Calculated properties

When zinc-blende MnN (space group F-43m) (+2% biaxial strain in the (110) plane, other dimensions held) is calculated with PBEsol (remark: without LO-TO splitting), the top zone-centre optical mode is 489 cm^-1.
We ran SevenNet-l3i5 (machine-learned potential) on monoclinic BiAuSe₄ (space group P2/m) (remark: without LO-TO splitting) and found that its top zone-centre optical mode is 246 cm^-1.
We ran GFN1-xTB (tight binding) on hexagonal close-packed Ti (+1.5% biaxial strain in the (0001) plane, other dimensions held) (remark: without LO-TO splitting) and found that its top zone-centre optical mode is 298 cm^-1.
We ran Stillinger-Weber (force field) on trigonal HgCd₂S₂Se (space group P3m1) (+1.6% biaxial strain in the (0001) plane, other dimensions held) (remark: without LO-TO splitting) and found that its top zone-centre optical mode is 359 cm^-1.
We ran PET-OMAD-S (machine-learned potential) on rhombohedral ordered Mg₀.₂Zn₀.₈S (space group R3m) (remark: without LO-TO splitting) and found that its top zone-centre optical mode is 403 cm^-1.
When rhombohedral GaInSeTe (space group R3m) is calculated with LDA (remark: without LO-TO splitting), the top zone-centre optical mode is 253 cm^-1.
We ran MACE-MPA-0 (machine-learned potential) on orthorhombic Al₄Sb₃Bi (space group Pmm2) (remark: without LO-TO splitting) and found that its top zone-centre optical mode is 284 cm^-1.
We ran PBE on hcp Ag (space group P63/mmc) (-0.5% uniaxial strain along [0001]) (remark: without LO-TO splitting) and found that its top zone-centre optical mode is 162 cm^-1.
We ran LDA on half-Heusler PtHfGe (space group F-43m) (remark: without LO-TO splitting) and found that its top zone-centre optical mode is 196 cm^-1.
We ran r²SCAN on B2 YRh (space group Pm-3m) (at 4 GPa) (remark: without LO-TO splitting) and found that its top zone-centre optical mode is 156 cm^-1.
We ran LDA on B1 InN (+0.75% uniaxial strain along [001]) (remark: without LO-TO splitting) and found that its top zone-centre optical mode is 288 cm^-1. When InN (F-43m) is measured, the highest zone-centre phonon is 457 cm⁻¹ (film, Raman scattering).
When hexagonal LiBr (space group P6₃/mmc) (-3% biaxial strain in the (10-10) plane, other dimensions held) is calculated with PBE (remark: doubtful; without LO-TO splitting), the top zone-centre optical mode is 414 cm^-1. In the lab, LiBr (Fm-3m) shows a highest zone-centre phonon of 170 cm⁻¹ (film, far-infrared transmission).
We ran MACE-MPA-0 (machine-learned potential) on monoclinic IrRu₃O₈ (space group C2/m) (remark: without LO-TO splitting) and found that its top zone-centre optical mode is 606 cm^-1.
We ran MACE-MPA-0 (machine-learned potential) on orthorhombic ZnSn₃O₄ (space group Cmmm) (remark: without LO-TO splitting) and found that its top zone-centre optical mode is 355 cm^-1.
We ran PBE on a freestanding sheet of HfSrSe₆ (remark: without LO-TO splitting) and found that its top zone-centre optical mode is 204 cm^-1.
When Y4As2Se3 (space group P-6m2) is calculated with MACE-MPA-0+D3(BJ) (machine-learned potential) (remark: without LO-TO splitting), the top zone-centre optical mode is 229 cm^-1.
We ran PBEsol on MgCdHgSe3 (space group P3m1) (remark: without LO-TO splitting) and found that its top zone-centre optical mode is 282 cm^-1.
When orthorhombic ordered GaP₀.₈As₀.₂ (space group Imm2) is calculated with GFN1-xTB (tight binding) (remark: without LO-TO splitting), the top zone-centre optical mode is 338 cm^-1.
We ran PET-OMat-S (machine-learned potential) on tetragonal Ni₂LuGe₂ (space group I4/mmm) (remark: without LO-TO splitting) and found that its top zone-centre optical mode is 265 cm^-1.
When orthorhombic ordered Mo₀.₅W₀.₅ (space group Cmmm) is calculated with PBEsol (remark: without LO-TO splitting), the top zone-centre optical mode is 253 cm^-1.
We ran PET-OMAD-S (machine-learned potential) on Ruddlesden-Popper PbBa₂O₄ (space group I4/mmm) (+3.6% shear strain between [001] and [110]) (remark: without LO-TO splitting) and found that its top zone-centre optical mode is 547 cm^-1.
When trigonal Te (space group P3₁21) (-1% biaxial strain in the (0001) plane) is calculated with PBE (remark: without LO-TO splitting), the top zone-centre optical mode is 128 cm^-1. In experiments on unstrained Te (crystalline tellurium, P3121), the highest zone-centre phonon is 142 cm⁻¹ (Raman scattering).
When rhombohedral NbHfCSi (space group R3m) is calculated with PET-MAD-S 1.6 (machine-learned potential) (remark: without LO-TO splitting), the top zone-centre optical mode is 614 cm^-1.
We ran PBEsol+D3(BJ) on tetragonal AlInPSb (space group P-4m2) (remark: without LO-TO splitting) and found that its top zone-centre optical mode is 386 cm^-1.
We ran PBE on orthorhombic NiRb₂Te₂ (space group Immm) (-1% uniaxial strain along [010]) (remark: without LO-TO splitting) and found that its top zone-centre optical mode is 228 cm^-1.
We ran MACE-MPA-0 (machine-learned potential) on trigonal Al₂LuYO₆ (space group P-3m1) (remark: without LO-TO splitting) and found that its top zone-centre optical mode is 824 cm^-1.
When NiSe (space group P42/mmc) is calculated with PBEsol (remark: without LO-TO splitting), the top zone-centre optical mode is 318 cm^-1.
When trigonal ordered Si₀.₅Ge₀.₅ (space group P-3m1) (-2.4% biaxial strain in the (0001) plane) is calculated with PET-OMat-S (machine-learned potential) (remark: without LO-TO splitting), the top zone-centre optical mode is 493 cm^-1. Experiment gives Si0.5Ge0.5 (diamond-type random alloy, Fd-3m) a highest zone-centre phonon of 490 cm⁻¹ (film, 300 K, Raman scattering).
When Mg2HfZrO6 (space group Fm-3m) is calculated with SevenNet-0 (machine-learned potential) (remark: without LO-TO splitting), the top zone-centre optical mode is 921 cm^-1.
We ran rVV10 on monoclinic AlB₂N₂Sb (space group Cm) (remark: without LO-TO splitting) and found that its top zone-centre optical mode is 1150 cm^-1.
When B1 VC (+1% biaxial strain in the (001) plane) is calculated with PBEsol (remark: without LO-TO splitting), the top zone-centre optical mode is 585 cm^-1.
When rhombohedral Y₂O₃ (space group R-3c) is calculated with PBE (remark: without LO-TO splitting), the top zone-centre optical mode is 565 cm^-1. Measurements on Y2O3 (Ia-3) find a highest zone-centre phonon of 592 cm⁻¹ (powder, Raman).